When Ga2SiS (space group I-42d) is calculated with AFQMC on the volume (with the RPA's size correction), the B0 (AFQMC) is 74.3 GPa, the AFQMC equilibrium volume is 21.36 Å3/atom and the relative change in cell volume on going from DFT to auxiliary-field QMC is -0.7 %.
We ran r2SCAN+U on GeMoO4 (space group I41md, no. 109) and found that its shear modulus of elasticity is 111 GPa and its elastic modulus is 289 GPa.
We ran r2SCAN+U on Ca8Zn3CoSi8O28 (space group P-4) and found that its shear modulus of elasticity is 38 GPa and its elastic modulus is 101 GPa.
We ran r2SCAN meta-GGA on double perovskite Sr2CdTeO6 and found that its cell volume per atom is 13.7 Å3/atom.
When chalcopyrite CuAlS2 is calculated with r2SCAN meta-GGA, the heat of formation is -0.97 eV per atom.
We ran r2SCAN meta-GGA on titanium gallium nitride (Ti6Ga2N) (space group P4/mmm, no. 123) and found that its shear modulus of elasticity is 52 GPa and its elastic modulus is 140 GPa.
We ran diffusion Monte Carlo on cohesion (with LDA's fixed nodes, against r2SCAN) on chalcopyrite MgSiP2 and found that its DMC correction to the cohesive energy is -0.06 eV per atom.
We ran r2SCAN+rVV10 on HfCoAs (space group Pnma) and found that its ρ is 11.95 g cm⁻³, its energy relative to competing phases is 29 meV per atom, its cohesive energy of the solid is 5.74 eV per atom and its D(EF) is 0.10 per eV per atom.
We ran r2SCAN+U on orthorhombic La2CoO4 (space group Cmce) and found that its largest atomic magnetic moment is 2.48 Bohr magnetons, its Js is 0.00 T and its lowest energy among non-FM spin configurations, referenced to FM is -80 meV per magnetic atom. When it is measured, the ordered moment is 2.9 μB (for Co).
When calcium lead tin telluride (Ca2PbSnTe4) (space group R-3m, no. 166) is calculated with HSE06 hybrid DFT, the theoretical smallest valence-to-conduction band separation at the same k-point is 1.74 eV, the ρ is 5.71 g cm⁻³ and the energy relative to competing phases is 37 meV per atom.
We ran r2SCAN meta-GGA on hafnium aluminum boride (Hf2AlB6) (space group P6/mmm, no. 191) and found that its heat of formation is -0.67 eV per atom.
We ran r2SCAN meta-GGA on α-CsSO2F (space group Pnma) and found that its heat of formation is -1.92 eV per atom.
We ran r2SCAN meta-GGA on strontium copper oxide (Sr2CuO4) (space group I4/mmm, no. 139) and found that its ρ is 5.54 g cm⁻³, its energy relative to competing phases is 33 meV per atom and its cohesive energy of the solid is 4.71 eV per atom.
When ZrCoSn (space group P-62m) is calculated with r2SCAN meta-GGA, the largest atomic magnetic moment is 1.33 Bohr magnetons, the Js is 0.00 T, the spin polarization ratio at the Fermi energy (absolute value) is 0.00 % and the lowest energy among non-FM spin configurations, referenced to FM is -90 meV per magnetic atom.
When magnesium manganese oxide (Mg2Mn3O7) (space group P-1, no. 2) is calculated with r2SCAN meta-GGA, the total magnetic moment per atom is 0.00 μB/atom.
We ran r2SCAN meta-GGA on the (13-41) surface of Li-Ag-Cd compound Li6AgCd2 (space group R-3m, no. 166) and found that its work function Φ is 3.09 eV.
When NaCl-type RbBr is calculated with r2SCAN meta-GGA, the cell volume per atom is 41.5 Å3/atom. As measured, it has a volume of 40.65 Å³/atom (diffraction).
When magnesium chromium titanium sulfide (Mg2Cr3TiS8) (space group R-3m, no. 166) is calculated with HSE06 hybrid DFT, the theoretical band gap is 1.59 eV.
We ran HSE06 hybrid DFT on cadmium zinc manganese telluride (CdZnMnTe3) (space group Imm2, no. 44) and found that its cell volume per atom is 32.2 Å3/atom.
We ran r2SCAN meta-GGA on the (101) surface of TaFeGe (space group Pnma) and found that its work function Φ is 4.33 eV.
We ran r2SCAN+rVV10 on CdAsP (space group C2, no. 5) and found that its total magnetic moment per atom is 0.00 μB/atom.
We ran r2SCAN meta-GGA on Mg2GaSbN4 (space group Pc) and found that its K0 is 142 GPa.
When inverse perovskite Sc3AlC is calculated with r2SCAN meta-GGA, the heat of formation is -0.69 eV per atom.
We ran OFR2 on the Cr-Fe compound CrFe3 (space group Pm-3m, no. 221) and found that its ρ is 8.47 g cm⁻³ and its D(EF) is 0.91 per eV per atom.